MgGePBi (R3m), under uniaxial strain of +1.6% in the [1-100] direction, other dimensions fixed; PBE+SOC; ⟨vF⟩: 7.806 10⁵ m/s
CoCu (P-3m1); PBE; electronic density of states near the Fermi level (within about 0.2 eV): 0.554 states/eV per atom; ⟨vF⟩: 4.726 10⁵ m/s; spin polarisation of the electronic states near the Fermi level: -43.48 %; maximum atom-resolved spin moment: 1.633 μ_B; intraband plasma frequency ωp (isotropic average): 6.421 eV; unscreened plasma energy in the basal plane: 6.695 eV
Fe2PtNi5 (Pmm2), uniaxial strain ∥ [001]: +1%; PET-OMat-S (machine-learned potential); energy difference ΔE with respect to the unstrained lattice: 0.553 meV per atom; uniaxial stress σ (positive in tension): 1.528 GPa
stishovite (SiO2) (P42/mnm), shear strain of +3.6% between the [100] and [001] directions; PBEsol; energy difference ΔE with respect to the unstrained lattice: 7.522 meV per atom; τ_shear: 8.402 GPa
CuIn2 (P-3m1); r²SCAN; volume: 20.5 A^3/atom
NaO (P42/mmc); r²SCAN; volume: 16.0 A^3/atom [experiment: NaO (P-62m): volume = 12.40 Å³/atom (diffraction)]
Al6WO12 (R-3); PBEsol; volume: 9.1 A^3/atom
LiNbO3-type MgTiO3; HSE06; calculated band gap: 5.15 eV [experiment: MgTiO3 (R-3): band gap = 3.7 eV (298 K)]
Rb2NiC2O6 (Fdd2); PBE+U; unit-cell parameter a: 12.06 Å; b-axis length: 17.97 Å; c-axis length: 6.697 Å
ZrN (P63/mmc), uniaxial strain ∥ [1-100]: -1%; SevenNet-l3i5 (machine-learned potential) (remark: without LO-TO splitting); ω_max(Γ): 739 cm-1
Ga4Ge (R-3m); vdW-DF2; volume: 28.8 A^3/atom
Na2H2BiI (Pm); MACE-MPA-0 (machine-learned potential) (remark: doubtful: it relaxed to a cell whose proportions differ from the given one's by over 8%); wavenumber of the lowest-lying optical phonon at the Brillouin zone centre (negative if imaginary): -731.9 cm-1
Cs2TlFeF6 (Fm-3m); LDA; unit-cell parameter a: 8.971 Å; density: 5.888 g/cm^3; ⟨dNN⟩: 2.240 Å; shortest Fe–neighbor distance in the first coordination shell: 1.923 Å; first-shell Fe bond distance (max.): 1.923 Å [experiment: a = 9.222 Å (cubic elpasolite)]
YLuAl2O6 (P-3m1), -0.8% (10-10) biaxial strain; PBE; calculated direct gap Eg,dir: 3.879 eV
zinc-blende HfC (F-43m); LDA; calculated direct gap Eg,dir: 0.193 eV
Al8C4S3O (R3m); HSE06@PBE; calculated band gap: 1.28 eV
Ga3AsSb2 (I-4m2), +1.5% biaxial strain in the (001) plane; PET-OMat-S+D3(BJ) (machine-learned potential); volume: 27.2 A^3/atom
GeSe, two-dimensional (2D) nanosheet, strained +3% along both in-plane axes; r2SCAN+rVV10; me*: 0.23 m_e
Mo2SSe2Te (P3m1), at 8 GPa; PBE0; calculated band gap: 1.15 eV
tetragonal WSi2 (I4/mmm), -2.4% biaxial strain in the (001) plane; WC (remark: doubtful: differences from other cells or methods may come from unequal k-meshes, smearings or other settings; without LO-TO splitting); ω_max(Γ): 447 cm-1 [experiment: WSi2 (I4/mmm): highest zone-centre phonon = 450 cm⁻¹ (film, Raman scattering)]
FeB2 (Pnma), -2% (010) biaxial strain; GW (G₀W₀@PBE); calculated band gap: 0.46 eV
BaSrNb2O6 (P4/mmm), +3% (100) biaxial strain; PBE; volume: 14.3 A^3/atom
alpha-CsCl, at 0.5 GPa; HSE06@PBE; calculated band gap: 6.61 eV [experiment: CsCl (CsCl type, Pm-3m) at ambient pressure: band gap = 8.3 eV (mostly low-temperature values)]
BaMgSi (P4/nmm); PBEsol; enthalpy of formation: -0.44 eV per atom
ferroelectric LiNbO3 (R3c), uniaxial strain ∥ [1-100]: -3%; r²SCAN; wavenumber of the lowest-lying optical phonon at the Brillouin zone centre (negative if imaginary): 160.8 cm-1; ⟨ε∞⟩: 4.907; long-wavelength index of refraction (isotropic average): 2.215 [experiment: unstrained LiNbO3 (R3c): electronic permittivity = 4.5 (single crystal, at 1060 nm, square of refractive index at 1.06 um), refractive index = 2.23]
WPBr (P-6m2), at 1 GPa; PBE+D3(BJ); calculated band gap: 0.00 eV
MnFeCo2 (P2/m); PBEsol; electronic density of states near the Fermi level (within about 0.2 eV): 1.105 states/eV per atom; spin polarisation of the electronic states near the Fermi level: -0.85 %; maximum atom-resolved spin moment: 2.482 μ_B
ordered Sn0.5Ge0.5O (Cmc21); rev-vdW-DF2; hole effective mass (harmonic mean over directions): 1.011 m_e
ordered AlW0.5Mo0.5 (C2/m), -2% (001) biaxial strain; PBEsol; calculated band gap: 0.00 eV
Ba2TaRuO6 (P4/mmm), uniaxial strain ∥ [100]: -2%; PBEsol (remark: doubtful); volume: 13.0 A^3/atom
ordered Cd0.75Zn0.25Te (Cmmm); PBE; electronic density of states near the Fermi level (within about 0.2 eV): 0.276 states/eV per atom
GeS (R3m), -1.5% (0001) biaxial strain; MACE-MPA-0 (machine-learned potential) (remark: doubtful: it relaxed to a cell whose proportions differ from the given one's by over 8%; without LO-TO splitting); ω_max(Γ): 224 cm-1